[r2SCAN] Ti4CrBeTe2 (space group I4/mcm): largest atomic moment = 2.93 μB, magnetisation = 0.00 T, size of the spin polarisation at Fermi level = 0.0 %, lead of parallel spins over the best other order = -192 meV per magnetic atom
[HSE06] NaKSO₄ (space group Ama2): volume = 15.8 Å³/atom; vs experimental value: NaKSO4 (P3m1): volume = 13.96 Å³/atom (diffraction)
[r2SCAN+rVV10] Cs2SrMn4As4 (space group I4/mmm): density = 5.27 g/cm³, energy above competing phases = 16 meV/atom, cohesive energy = 3.46 eV/atom
[HSE06] Ca₂RuO₄ (calcium ruthenium oxide) (space group Pbca): calculated band gap = 2.02 eV
[PBE] LiSr₂TlGe₂ (lithium strontium thallium germanide) (space group Pmc2₁): net magnetic moment = 0.00 μB/atom
[HSEsol] CsGeCl₃ (space group Ama2): calculated band gap = 4.67 eV
[r2SCAN] half-Heusler CoHfAs: formation energy = -0.82 eV/atom
[a learned potential, on a structure that the potential relaxed and DFT didn't] Mn₃Ta₃SiB₂ (space group P6̄2m): volume by a learned potential, on a structure that it relaxed and DFT didn't = 11.83 Å³ per atom, formation energy by a learned potential, on a structure that it relaxed and DFT didn't = -0.525 eV per atom, energy above rivals by a learned potential, on a structure that it relaxed and DFT didn't = 58 meV per atom
[r2SCAN] Li₂Co₃FeO₈ (lithium cobalt iron oxide) (space group R3̄m): volume = 9.0 Å³/atom
[r2SCAN+rVV10] RhPtAg2Cd4 (space group P4/mmm): formation energy = -0.20 eV/atom
[r2SCAN+rVV10] PbTaO4 (space group C2/c): volume = 13.3 Å³/atom
[r2SCAN] intermetallic Mn₂CoNi (space group P4/mmm): formation energy = -0.24 eV/atom